At the DFT (r2SCAN) level, 3R-molybdenum ditelluride (R3m) (remark: doubtful: it includes the strain energy of another functional's geometry) shows a heat of formation of -0.30 eV per atom. In the lab, MoTe2 (P21/m) shows a formation enthalpy of -84 kJ/mol (powder, 298.15 K, quoted from O'Hare and Hope).